PBEsol run on Hf₃TiC₂N₂ in P4mm, (110) face, 11.4 Å thick layer finished: theoretical band gap = 0.00 eV
PBEsol+D3(BJ) run on indium copper oxide (InCu₃O₂) in R3̄m, (0001) face, 13.0 Å thick layer finished: E_vac − E_VBM = 4.31 eV
Stillinger-Weber (force field) run on ZnHgSTe in R3m, (112̄0) face, 8.6 Å thick layer finished: surface energy = 0.68 J m⁻²
r2SCAN+D3(BJ) run on TiSnS₂Se₂ in Cm finished: unit cell dimension a = 13.57 Å, unit-cell parameter b = 3.585 Å, lattice constant c = 6.409 Å, crystal density = 4.682 g/cm^3, average distance from each atom to its closest neighbor = 2.512 Å, conventional unit-cell parameter β = 117.8 deg
PBEsol run on ordered Ga₀.₅Al₀.₅N in P3m1, substitutional O on the N site (O_N) (next to 4 Al), 6.25% O doping finished: unit cell dimension a = 3.157 Å, lattice constant c = 10.23 Å, average distance from the dopant site to its 4 nearest neighbors = 1.969 Å, volume change per atom = 1.114 %
PBEsol run on ordered Hf₀.₅Ti₀.₅N in Pmmn, substitutional Ge on the Ti site (Ge_Ti), 1 out of 8 finished: ΔE_sub = 5.43 eV
PBE+D3 run on aluminum nitride (AlN), (101̄0) face, 16.1 Å thick layer finished: theoretical direct band gap = 2.984 eV [experiment: bulk AlN (adamantine, P63mc): band gap = 6.2 eV (300 K)]
RPBE run on vanadium cobalt silicide (VCoSi) in Pnma finished: DOS within ~0.4 eV of E_F = 0.735 states/eV per atom
PBE0@PBE run on ordered Mg₀.₅Cd₀.₅S in P3m1, (112̄0) face, 6.1 Å thick layer finished: E_vac − E_VBM = 7.27 eV
PBE run on Hf₂ZrCN₂ in P3̄m1, (101̄0) face, 5.6 Å thick layer finished: surface energy = 2.72 J m⁻²
LDA run on ordered Cd₀.₅Zn₀.₅Se in Cm, (010) face, 10.3 Å thick layer (remark: doubtful: it includes the strain energy of another functional's geometry) finished: surface energy = 0.47 J m⁻²
PET-MAD-S 1.6 (machine-learned potential) run on LiMg₇ intermetallic in Im3̄m finished: formation energy = -0.01 eV/atom
r2SCAN run on calcium zinc phosphide (CaZn₂P₂) in P3̄m1, (112̄0) face, 6.0 Å thick layer finished: E_vac − E_VBM = 4.41 eV [experiment: CaZn2P2 (P-3m1): ionisation energy = 5 eV (powder, photoelectron yield spectroscopy)]
r2SCAN run on MnFePtCo intermetallic in P4mm, (110) face, 6.1 Å thick layer finished: E_vac − E_F = 4.75 eV
WC run on zinc-blende ZnS, (110) face, 7.6 Å thick layer finished: E_vac − E_VBM = 6.07 eV [experiment: ionisation energy = 7.5 eV ((110) face, photoemission)]
PBE run on CrCTe in Pmn21, (100) surface, 6.8 Å film finished: average distance from each atom to its closest neighbor = 1.993 Å, geometric slab thickness excluding atomic radii = 5.958 Å, shortest interatomic distance d_min = 1.906 Å